First-principles data

1. ZnHg₂Cd₂Te₅ in Cm: DFT-LDA volume 32 Å³/atom
2. CdCaAsH in P6₃mc, uniaxial strain ∥ [112̄0]: +1.5%: r2SCAN+D3(BJ) volume 20 Å³/atom
3. ZrSc₂N₂ in Immm: r2SCAN+rVV10 volume 14 Å³/atom
4. Lu₃LaSe₄F₄ in Imm2: r²SCAN volume 22 Å³/atom
5. Sr₆SiGeO₂ in Imm2, under an applied pressure of 2 GPa: rev-vdW-DF2 (remark: doubtful: the cell isn't fully relaxed) volume 25 Å³/atom
6. InAl₃V₂Hf in Fmm2: GGA-PBEsol volume 16 Å³/atom
7. CdThNAs in R3̄m, uniaxial strain ∥ [112̄0]: -1.5%: revPBE0+SOC volume 21 Å³/atom
8. NiSi (nickel monosilicide) in P4/nmm: SevenNet-l3i5 (machine-learned potential) volume 12 Å³/atom [measured: NiSi (Pnma): volume = 12.09 Å³/atom (diffraction)]
9. Zn₄BeS₅ in I4̄m2, +1.2% (001) biaxial strain: PET-OMAD-S+D3(BJ) (machine-learned potential) volume 18 Å³/atom
10. Na2LiSb in P63/mmc: PET-OMat-S (machine-learned potential) volume 26 Å³/atom
11. Pb₃SeTe₂ in Immm, +1% (001) biaxial strain: BEEF-vdW volume 35 Å³/atom
12. Bi₂Li₃Cs₃ in R3̄m: WC volume 40 Å³/atom